Computed values

8H-ZnS, (11-20) biaxial strain, ε∥ = +2.4%, ε⊥ = 0 by r²SCAN → electron effective mass m* 0.19 m₀; vs experiment: unstrained ZnS (phase not stated): electron mass = 0.28 m_e (300 K)
LiCuSe (space group P63/mmc) by vdW-DF3-opt2 → electron effective mass m* 0.07 m₀
Al4PAsBiSb (space group Pm) by r²SCAN → electron effective mass m* 0.14 m₀
C2H6N10O2 (space group P-1), -1% biaxial strain in the (001) plane by optB86b-vdW (remark: doubtful) → electron effective mass m* 3.57 m₀
C10H10O2S2 (space group C2/c), +0.75% biaxial strain in the (010) plane by HSE06+D3 → electron effective mass m* 2.52 m₀
AgBr (space group P63mc), at 3 GPa by GLLB-SC → electron effective mass m* 0.22 m₀; vs experiment: AgBr (Fm-3m) at ambient pressure: electron mass = 0.215 m_e
ordered Ga0.75Al0.25N (space group P3m1) by GGA-PBEsol → electron effective mass m* 0.21 m₀
ZnInPS (space group R3m) by r²SCAN → electron effective mass m* 0.15 m₀
C12F8N4S2 (space group C2/m), at 1.5 GPa by rVV10 (remark: doubtful: the gap is so narrow that the bands may be inverted) → electron effective mass m* 1.57 m₀
Cd2Be4Se3Te3 (space group P3m1) by GGA-PBEsol → electron effective mass m* 0.16 m₀
moganite (SiO2) (space group C2/c), -3% uniaxial strain along [100] by r²SCAN → electron effective mass m* 0.49 m₀; vs experiment: SiO2 (amorphous): electron mass = 0.5 m_e (film, tunnelling effective mass, thermally grown thin oxide, Fowler-Nordheim tunnelling)
MgC2 (space group P42/mnm) by HLE17 → electron effective mass m* 0.50 m₀
CuBiTe2 (space group I-42d) by AK13 → electron effective mass m* 0.72 m₀
CaYPTe (space group R3m) by GGA-PBEsol (remark: doubtful: the gap is so narrow that the bands may be inverted) → electron effective mass m* 0.29 m₀
C6H8B2Te4 (space group P-1), at 2 GPa by rVV10 → electron effective mass m* 0.68 m₀
Zn3Pb5Se4Te4 (space group Cm) by TPSS → electron effective mass m* 0.47 m₀